monoclinic Ca₂Sc₂O₅ (C2/m, #12) by HSE06 -> calculated direct band gap 5.251 eV
GdAu2Mg (Fm-3m) by TASK -> magnetization M 1.87 μB per atom
tetragonal BaZrO₃ (I4/mcm, #140) by AM05 -> volume 14.7 Å^3/atom [experiment: BaZrO3 (Pm-3m): volume 14.73 Å³/atom (diffraction)]
orthorhombic MnB₄ (Immm, #71) by PBEsol -> largest Mn–ligand distance in the first coordination shell 2.176 Å